Calculated properties

TiMoC [I-4m2, tetragonal]; PET-MAD-S 1.6 (machine-learned potential); isotropic shear modulus μ (Hill approximation): 103.6 GPa; Young's modulus E in the Hill approximation: 263.8 GPa; elastic stiffness c11: 457.5 GPa; elastic stiffness c12: 102.2 GPa; elastic stiffness c13: 102.0 GPa; elastic stiffness c33: 266.8 GPa
AlBNAs [R3m, rhombohedral]; LAK; computed band gap E<sub>g</sub>: 1.0 eV
antifluorite Li2S [Fm-3m], -2.4% biaxial strain in the (111) plane; AM05; conduction-band effective mass: 0.39 m₀
Pt2GeSi [P4/mmm], on the lattice of Ru2GeSi; DFT-r2SCAN; D(E) averaged from about 0.2 eV below to about 0.2 eV above E<sub>F</sub>: 0.256 states/eV per atom; average Fermi velocity: 10.71 10⁵ m/s; ħω_p (directional average): 7.849 eV; in-plane Drude plasma frequency: 8.118 eV; Drude plasma frequency for light polarized along c: 7.282 eV; orientationally averaged ρλ figure of merit: 8.803 10⁻¹⁶ Ω m²
HfPtSi [Pnma, orthorhombic]; DFT-PBEsol; calculated density: 14.12 g/cm³; nearest-neighbor distance averaged over all atoms: 2.546 Å; cell length a: 6.519 Å; cell parameter along the b axis: 3.867 Å; unit-cell edge length c: 7.496 Å; average of the 15 shortest interatomic distances from the Hf site: 3.018 Å; vs experimental value: a = 6.55, b = 3.881, c = 7.505 Å (quoted from experiment, on the paper's own axes)
AlB2-type hafnium diboride [P6/mmm, hexagonal]; DFT-PBEsol; compression modulus: 266 GPa; vs experimental value: bulk modulus = 282 GPa (powder, radial X-ray diffraction under pressure)
double perovskite cesium silver indium bromide, on the lattice of Cs2AgBiBr6; PET-OMAD-S (machine-learned potential); isotropic shear modulus μ (Hill approximation): 7.41 GPa; Young's modulus E in the Hill approximation: 19.61 GPa; elastic stiffness c11: 25.72 GPa; elastic stiffness c12: 14.94 GPa; elastic stiffness c44: 9.17 GPa; polycrystalline Poisson's ratio ν (Hill average): 0.324
VRuN [P4/nmm, tetragonal]; DFT-PBEsol; elastic stiffness c33: 502.1 GPa; elastic stiffness c44: 165.9 GPa; polycrystalline Poisson's ratio ν (Hill average): 0.263; v<sub>L</sub> (polycrystal): 7.959 km/s; shear sound speed (polycrystalline): 4.513 km/s; elastic Debye temperature θ<sub>D</sub>: 687.4 K
TaTi2C3 [P-3m1]; DFT-PBEsol; average volume per atom: 10 Å³/atom
boron arsenide (BAs) [P-6m2, hexagonal]; DFT (LDA); conduction-band effective mass: 0.35 m₀
TaRhRu2 [P4/mmm]; DFT-r2SCAN; elastic Debye temperature θ<sub>D</sub>: 441.8 K
Al<sub>2</sub>NP [R3m, rhombohedral], -1.6% biaxial strain in the (0001) plane; vdW-DF-C09; average volume per atom: 15 Å³/atom
Ti<sub>3</sub>SiRu<sub>4</sub> [Im-3m, cubic]; PET-OMAD-S (machine-learned potential); isotropic shear modulus μ (Hill approximation): 128.9 GPa; Young's modulus E in the Hill approximation: 324.8 GPa; maximum phonon frequency at Γ (simulation cell): 311.5 1/cm; formation energy referenced to the Pm-3m phases of TiRu and SiRu: -77.71 meV atom⁻¹; polycrystalline Poisson's ratio ν (Hill average): 0.260; v<sub>L</sub> (polycrystal): 6.713 km/s
β-cristobalite silica [I-42d, tetragonal], +2% uniaxial strain along [001]; DFT-PBEsol; average volume per atom: 15 Å³/atom; vs experimental value: unstrained SiO2 (P3221): volume = 12.54 Å³/atom (diffraction)
cubic diamond (carbon), -0.8% uniaxial strain along [001]; PET-OMat-S (machine-learned potential); average volume per atom: 6 Å³/atom; vs experimental value: unstrained C (Fd-3m): volume = 5.67 Å³/atom (diffraction)
zinc-blende AlP [F-43m]; PET-OMAD-S (machine-learned potential); mean phonon thermal conductivity κ<sub>ph</sub> at a temperature of 300 K: 88.32 W m⁻¹ K⁻¹; mean κ<sub>lat</sub> of the monoisotopic crystal at T = 300 K: 88.32 W m⁻¹ K⁻¹; vs experimental value: thermal conductivity = 92 W/(m K) (sphalerite, 300 K)